First-principles data

PBEsol gives LaPd3B [Pm-3m] (at 8 GPa) a volume of 16 Å³/atom. Experiment gives LaPd3B (Pm-3m) at ambient pressure a volume of 15.13 Å³/atom (diffraction).

PBE+D3(BJ) gives CdSnO3 [Pca21] (remark: doubtful: it includes the strain energy of another functional's geometry) an energy of formation of -1.4 eV/atom.

r2SCAN gives Li2LaAl [Fm-3m] a density of states within about 0.2 eV of the Fermi level of 0.280 states/eV per atom.

PBE+U predicts that Ca2VNbO6 [P21/m] has a net moment of 0.0 μB/atom.

PBE predicts that TaSiCSn [Pmm2] (using the GeSiCSn cell parameters) has a mean distance to the nearest neighbour of 2.132 Å and a mean distance from the Ta site to its 2 nearest neighbours of 2.516 Å.

PBEsol predicts that WTaCSi [R3m] has a density of states within about 0.2 eV of the Fermi level of 0.682 states/eV per atom and a mean Fermi velocity of 4.448 10⁵ m/s.

AM05 gives wurtzite aluminum antimonide a volume of 29 Å³/atom. Experimentally, AlSb (F-43m) has a volume of 28.86 Å³/atom (diffraction).

HSE03 predicts that Cu4SiCO6 [C2] (under 8 GPa) has a calculated smallest direct gap of 2.781 eV.

PET-OMat-S (machine-learned potential) gives Zr3C2N [P-31m] an energy of formation of -1.1 eV/atom.

PBEsol predicts that HfNbC2 [P4/mmm] has a bulk modulus of 287 GPa.

SevenNet-0+D3(BJ) (machine-learned potential) gives 1T-tin diselenide (+1.5% [1-100] uniaxial strain) (remark: without LO-TO splitting) a top optical phonon of 194 cm-1.

revPBE gives GeSi5N8 [I-4] (remark: doubtful: it includes the strain energy of another functional's geometry) an energy of formation of -0.6 eV/atom.

MACE-MPA-0 (machine-learned potential) predicts that LiAg3Rh2O6 [C2/m] (+4.5% [001] uniaxial strain) has a volume of 13 Å³/atom.

PET-MAD-S 1.6 (machine-learned potential) predicts that AuAg9In2 [Cmmm] has a bulk modulus of 81 GPa.

PBEsol gives MgZnSeTe [Pmm2] (+0.5% biaxial strain in the (001) plane) a volume of 27 Å³/atom.

PBE predicts that silver indium molybdate [I-4] (under 20 GPa) has a lattice constant a of 4.980 Å, a lattice constant c of 10.56 Å, a density of 6.880 g/cm³, a mean distance to the nearest neighbour of 1.869 Å, a shortest distance from O to its first shell of neighbours of 1.789 Å and a longest distance from O to its first shell of neighbours of 1.790 Å.